DFT results

r²SCAN+rVV10 predicts that InCrO3 in R3c has a formation energy from the elements of -2.15 eV/atom.
r²SCANh gives Ge11SiN16 in Pm a formation energy from the elements of -0.27 eV/atom.
HSEsol predicts that AgInTe2 in I-42d has a formation energy from the elements of -0.38 eV/atom. Experimentally, AgInTe2 (I-42d) has a formation enthalpy of -123 kJ/mol.
DFT (r2SCAN) predicts that Ca7Ce8Re8AuH48 in R3m has a formation energy from the elements of -0.56 eV/atom.
r²SCAN+rVV10 gives Ca3Sb2Te2S4 in R-3m a formation energy from the elements of -1.41 eV/atom.
DFT (r2SCAN) predicts that L12 TiPd3 in Pm-3m has a formation energy from the elements of -0.65 eV/atom. As measured, TiPd3 (P63/mmc) has a formation enthalpy of -260 kJ/mol, or -0.674 eV per atom.
r²SCAN+rVV10 predicts that CaCoOSe in P63mc has a formation energy from the elements of -1.78 eV/atom.
r²SCAN+U+rVV10 predicts that Mn2SnCl6 in P-31m has a formation energy from the elements of -1.45 eV/atom.